Calculated properties

Task: estimate the r2SCAN result for SnCuPd₂ (P3m1) (at 8 GPa).
Answer: atomic volume 15.6 Å3/atom

Q: What does PBE give for Co2NiSi6 (Cmcm)?
A: The atomic volume is 13.0 Å3/atom.

Q: What does SevenNet-l3i5 (machine-learned potential) give for hexagonal MnCoGe (P63/mmc) (+1.6% biaxial strain in the (0001) plane)?
A: The atomic volume is 12.6 Å3/atom.

Task: estimate the r2SCAN result for ZnCdO₂ (I4₁/amd).
Answer: atomic volume 11.6 Å3/atom

Task: estimate the PBEsol result for fcc nickel.
Answer: atomic volume 10.4 Å3/atom
Experiment gives it a volume of 10.94 Å³/atom (293 K, diffraction).

Task: estimate the r2SCAN result for SnTiSi₂O₈ (C2) (remark: doubtful: the cells may differ in a second way, such as a distortion that only some of them made, so their differences needn't come from the stated change).
Answer: atomic volume 18.8 Å3/atom

Q: What does PET-OMat-S (machine-learned potential) give for HfZrSe4 (I-4m2) (+2.25% biaxial strain in the (001) plane)?
A: The atomic volume is 27.8 Å3/atom.

Task: estimate the PBEsol result for SnPdCuAg (Pm) (+2.4% biaxial strain in the (100) plane).
Answer: atomic volume 16.2 Å3/atom

Task: estimate the PBE result for CuCaGeSe₃ (P6̄).
Answer: atomic volume 24.0 Å3/atom

Q: What does LDA give for GdSc (Pm3̄m) (remark: not the ground state)?
A: The atomic volume is 25.5 Å3/atom.

Task: estimate the r2SCAN result for diamond-cubic germanium.
Answer: atomic volume 22.9 Å3/atom
Experimentally, it has a volume of 22.64 Å³/atom (298 K, diffraction).

Task: estimate the revTPSS result for InGaAsSb (R3m) (+4.5% uniaxial strain along [0001]).
Answer: atomic volume 29.5 Å3/atom

Task: estimate the RPBE result for face-centered cubic platinum.
Answer: atomic volume 15.9 Å3/atom
In the lab, it shows a volume of 15.08 Å³/atom (diffraction).

Q: What does rev-vdW-DF2 give for ScGe₂SbTe₅ (P3m1) (-1.5% biaxial strain in the (0001) plane)?
A: The atomic volume is 28.7 Å3/atom.

Q: What does PBEsol give for Al₂GaInSc₂N₆ (C2)?
A: The atomic volume is 10.3 Å3/atom.

Task: estimate the PET-OMAD-S (machine-learned potential) result for Ir₆ZrCaSi₄ (P6/mmm) (at 3 GPa).
Answer: atomic volume 15.5 Å3/atom

Task: estimate the r2SCAN result for Mg2HgZnO4 (P4mm).
Answer: atomic volume 11.3 Å3/atom

Task: estimate the r2SCAN result for Na₅In₃O₄ (Pmm2) (-0.5% uniaxial strain along [010]).
Answer: atomic volume 17.8 Å3/atom

Q: What does PET-OMat-S (machine-learned potential) give for Al₄SbPAs₂ (Pm) (-2% biaxial strain in the (001) plane)?
A: The atomic volume is 23.7 Å3/atom.

Task: estimate the AM05 result for hexagonal close-packed rhenium.
Answer: atomic volume 14.5 Å3/atom
When it is measured, the volume is 14.71 Å³/atom (diffraction).

Q: What does GFN1-xTB (tight binding) give for boron nitride (BN) (Fmm2)?
A: The atomic volume is 9.3 Å3/atom.
Experimentally, BN (F-43m) has a volume of 5.91 Å³/atom (diffraction).

Task: estimate the PBE+D3(BJ) result for Hg6S5Se (P3m1).
Answer: atomic volume 26.5 Å3/atom

Q: What does PBE give for GeSi₃ (C2)?
A: The atomic volume is 19.2 Å3/atom.

Task: estimate the PET-OMat-S (machine-learned potential) result for AlHfC₂ (P4/mmm).
Answer: atomic volume 11.5 Å3/atom